Simulation summary

Q: What does PET-OMAD-S+D3(BJ) (machine-learned potential) give for Mg2Al2Te4Se (P-3m1) (+1% uniaxial strain along [1-100])?
A: The frequency of the lowest Γ-point optical mode (negative values denote imaginary frequencies) is 30.55 cm^-1.

Q: What does r²SCAN give for CaCdSe2 (R-3m)?
A: The formation energy from the elements is -1.46 eV per atom.

Q: What does r²SCAN give for GaB4As5 (No. 8)?
A: The average of the 4 shortest interatomic distances from the B site is 2.103 Å.

Q: What does RPA@r2SCAN give for Pb2TeI2 (No. 166)?
A: The formation energy from the elements is -0.70 eV per atom.

Task: estimate the PET-OMat-S (machine-learned potential) result for La2Ag3Ga (No. 8).
Answer: incompressibility 55 GPa

In the lab, AgGaTe2 (I-42d) shows a band gap of 1.32 eV (chalcopyrite, direct).
Q: What does LAK give for chalcopyrite AgGaTe2?
A: The calculated Eg (direct) is 0.947 eV.

Task: estimate the r2SCAN+rVV10+SOC result for AgRhPbS4 (No. 74) (remark: doubtful: it includes the strain energy of another functional's geometry).
Answer: formation energy from the elements -0.43 eV per atom

Q: What does r²SCAN give for LuNi2B2C (No. 139) (under uniaxial strain of +1% in the [001] direction)?
A: The mean ε_trans is -0.258 %.

Q: What does rVV10 give for SbSeBr (Cmc21)?
A: The volume is 30.6 Å3/atom.

Task: estimate the r²SCAN result for MgGa2As2O7 (No. 155).
Answer: harmonic average of the effective mass of holes over crystal directions 2.437 m_e

Q: What does PBEsol give for Zr2SnSe5Te (No. 8)?
A: The calculated E_gap is 0.00 eV.

Task: estimate the SevenNet-0 (machine-learned potential) result for NbTa4 (No. 139).
Answer: elastic stiffness c44 5.81 GPa, Poisson's ratio (Hill) 0.473, aggregate compressional wave velocity VP 3.746 km s⁻¹, isotropic aggregate VS 0.848 km s⁻¹ and Debye temperature from elastic constants 109.5 K

Q: What does PBEsol+D3(BJ) give for MgZnO2 (No. 156) (superlattice with a 3 + 3 repeat)?
A: The volume is 11.7 Å3/atom.

Q: What does PBEsol give for BaSn2O3 (No. 15) (remark: doubtful)?
A: The electron effective mass is 0.63 m_e.

Task: estimate the PBEsol result for Al4PAs3 (P-4m2).
Answer: frequency of the lowest Γ-point optical mode (negative values denote imaginary frequencies) 81.30 cm^-1, average high-frequency dielectric constant 9.225, average κL at 300 K 44.43 W m-1 K-1, κL perpendicular to c at 300 K 47.50 W m-1 K-1, κL along the c axis at 300 K 38.27 W m-1 K-1 and average lattice thermal conductivity of the isotopically pure crystal at 300 K 44.43 W m-1 K-1

Q: What does AM05 give for CdZn4SeTe4 (R3m)?
A: The calculated E_gap is 0.39 eV.

Q: What does r2SCAN+rVV10 give for LiSc2BiO6 (R3) (at 8 GPa)?
A: The volume is 11.4 Å3/atom.

Q: What does optB86b-vdW give for PbCaF4 (No. 141) (remark: doubtful: it includes the strain energy of another functional's geometry)?
A: The formation energy from the elements is -3.32 eV per atom.

Q: What does WC give for Pd5AuIn2 (No. 139) (remark: doubtful: it includes the strain energy of another functional's geometry)?
A: The formation energy from the elements is -0.43 eV per atom.

Task: estimate the PBEsol+D3(BJ) result for PNO (No. 24) (under uniaxial strain of -1.6% in the [100] direction).
Answer: E_strained − E_unstrained 0.906 meV/atom and axial stress under uniaxial loading (tensile positive) -1.415 GPa

Experimentally, unstrained C (diamond, Fd-3m) has a thermal conductivity of 2000 W/(m K) (type I) and a thermal conductivity of 2000 W/(m K) (293 K).
Task: estimate the PBEsol result for C (No. 227) (under uniaxial strain of -2.4% in the [111] direction).
Answer: frequency of the lowest Γ-point optical mode (negative values denote imaginary frequencies) 1316 cm^-1, average κL at 300 K 2538 W m-1 K-1, κL perpendicular to c at 300 K 2482 W m-1 K-1, κL along the c axis at 300 K 2650 W m-1 K-1 and average lattice thermal conductivity of the isotopically pure crystal at 300 K 3451 W m-1 K-1

Task: estimate the vdW-DF-cx result for MoIr2Si2 (No. 164).
Answer: calculated E_gap 0.00 eV

Task: estimate the HSE06 result for Hf4Nb4InGa (No. 65).
Answer: density of states within about 0.2 eV of the Fermi energy 0.734 states/eV per atom

Q: What does HISS give for ZrPd3Si2 (No. 191)?
A: The frequency of the lowest Γ-point optical mode (negative values denote imaginary frequencies) is -71.35 cm^-1.

Task: estimate the HSE06 result for YHfRu2 (No. 123).
Answer: calculated E_gap 0.00 eV

Q: What does PBEsol give for Hf2GaC (No. 194) (remark: without LO-TO splitting)?
A: The highest phonon wavenumber at q = 0 (without LO–TO splitting) is 611 cm^-1.

Task: estimate the HISS result for CsRb2TcO4 (No. 82).
Answer: frequency of the lowest Γ-point optical mode (negative values denote imaginary frequencies) 48.27 cm^-1

Task: estimate the r²SCAN result for Li2BiSbS4 (P2/m).
Answer: formation energy from the elements -0.81 eV per atom

Q: What does LDA give for Ag2Al2SSe3 (No. 5) (under uniaxial strain of +2.4% in the [100] direction)?
A: The calculated Eg (direct) is 1.204 eV.

Task: estimate the HSE06 result for AgAuGa4 (P4/mmm).
Answer: calculated E_gap 0.00 eV

In the lab, IrSn2 (Fm-3m) shows a volume of 21.22 Å³/atom (diffraction).
Q: What does PET-OMat-S (machine-learned potential) give for IrSn2 (No. 136)?
A: The volume is 25.4 Å3/atom.

Task: estimate the PET-MAD-S 1.6 (machine-learned potential) result for SrMgSi3 (No. 119).
Answer: volume 20.8 Å3/atom